[MS2] orthorhombic Pt5Ga3 (Cmmm): density of states within about 0.2 eV of the Fermi level = 0.343 states/eV per atom
[HSE06] tetragonal BaO (P4/nmm), on the lattice of PbO: calculated band gap = 3.53 eV; vs observed: unstrained BaO (NaCl structure, Fm-3m): band gap = 3.98 eV (2 K, direct, at X)
[MS2] monoclinic YScAlN3 (Cm), +2% uniaxial strain along [010]: calculated band gap = 0.68 eV
[PBE] rock salt ScAs, -2% biaxial strain in the (001) plane: calculated band gap = 0.00 eV; vs observed: unstrained ScAs (Fm-3m): band gap = 0 eV (metallic, no gap)
[PBEsol] InAl3P2As2 (P3m1), on the lattice of GaAl3P2As2: mean distance to the nearest neighbour = 2.390 Å, mean distance from the In site to its 4 nearest neighbours = 2.506 Å
[PBEsol] L10 NiCu: volume = 10.8 Å³ per atom
[rev-vdW-DF2] trigonal V2WMoTe8 (P3m1), -1% biaxial strain in the (0001) plane: strain normal to the (0001) plane = 0.737 %
[r2SCAN+rVV10] half-Heusler TiCoSb (F-43m), at 4 GPa: volume = 16.2 Å³ per atom
[PBEsol] RhPtO4 (Cmmm), -1.5% uniaxial strain along [010]: calculated band gap = 0.00 eV
[PBE] tetragonal Ga3PAs2 (I-4m2): volume = 22.8 Å³ per atom
[PW91] tetragonal Be12Zr (I4/mmm): volume = 9.0 Å³ per atom
[PBEsol] orthorhombic Al4PAs2Sb (Pmm2): formation energy = -0.35 eV per atom
[PBE] rhombohedral Li2TaNbO6 (R-3), at 12 GPa: volume = 10.1 Å³ per atom
[PET-OMAD-S (machine-learned potential)] tetragonal NbAs (I41md), +2% biaxial strain in the (001) plane (remark: without LO-TO splitting): highest zone-center phonon = 258 cm⁻¹; vs observed: NbAs (I41md): highest zone-centre phonon = 268 cm⁻¹ (at room temperature, by Raman spectroscopy, on a single crystal)
[r2SCAN] rhombohedral Na2FCl (R-3m): mean electronic relative permittivity = 2.190
[LDA] tetragonal FeCoNiAl (P4mm): density of states within about 0.2 eV of the Fermi level = 0.873 states/eV per atom, mean Fermi velocity = 2.484 10⁵ m/s, spin polarisation near the Fermi level = -58.50 %, largest spin moment on one atom = 2.913 μB
[LDA] SnC2O6 (C222): volume = 10.0 Å³ per atom
[optB88-vdW] trigonal In3NAs2 (P3m1): volume = 25.1 Å³ per atom
[GFN1-xTB (tight binding)] zinc-blende AlAs (F-43m): energy relative to the wurtzite structure = -0.30 meV/atom
[PBEsol] trigonal ZrNb3C2N2 (P-3m1), P-3m1 order with 25% unlike pairs: density of states within about 0.4 eV of the Fermi level = 0.355 states/eV per atom, energy relative to the P3m1 order = -0.549 meV/atom
[PBEsol] ZrTiN2 (C2/m): formation energy = -1.90 eV per atom
[PBE] rhombohedral BiScO3 (R3c), -1.5% biaxial strain in the (0001) plane: calculated smallest direct gap = 3.040 eV
[PBEsol] orthorhombic Sr2ZrRuO6 (Amm2), at 2 GPa: lattice constant a = 8.026 Å, lattice constant b = 5.677 Å, lattice constant c = 5.676 Å, density = 5.952 g/cm³, mean distance to the nearest neighbour = 2.144 Å, mean distance from the Ru site to its 4 nearest neighbours = 1.979 Å
[r2SCAN] hexagonal Ag6CoO4 (P63mc): magnetic moment = 0.29 μB per atom
[PBEsol] Mo5B2Si (I4/mcm), at 10 GPa: change in volume = -3.194 %
[PBEsol] cubic TiCo (Pm-3m) (remark: not the ground state; doubtful): spin polarisation near the Fermi level = 16.32 %
[vdW-DF-cx] FeNbAs2Cl2 (P-6m2), +1% biaxial strain in the (0001) plane: density of states within about 0.2 eV of the Fermi level = 0.587 states/eV per atom, spin polarisation near the Fermi level = 24.19 %, largest spin moment on one atom = 0.419 μB, mean in-plane stress, positive in tension = 1.302 GPa
[PBEsol+D3] orthorhombic SiSe2: volume = 25.8 Å³ per atom; vs observed: volume = 28.28 Å³/atom (diffraction)
[PBEsol] γ-TaNO, +1.6% uniaxial strain along [100]: lattice constant a = 13.26 Å, lattice constant b = 3.842 Å, lattice constant c = 6.691 Å, density = 8.642 g/cm³, mean distance to the nearest neighbour = 1.948 Å, shortest distance from O to its first shell of neighbours = 1.912 Å; vs observed: TaNO (C2/m): a = 12.931, b = 3.874, c = 6.698 Å (powder X-ray diffraction, on the paper's own axes)
[PBEsol] AgNbO3 (P4/mbm), +2% biaxial strain in the (001) plane: strain normal to the (001) plane = -0.835 %
[LDA] FeTe (P4/nmm), on the lattice of FeSe: density of states within about 0.2 eV of the Fermi level = 0.592 states/eV per atom, mean Fermi velocity = 3.792 10⁵ m/s, spin polarisation near the Fermi level = -12.95 %, largest spin moment on one atom = 2.094 μB
[PBEsol] hexagonal Cr2SbTe (P-6m2), -1.2% biaxial strain in the (0001) plane: magnetic moment = 1.51 μB per atom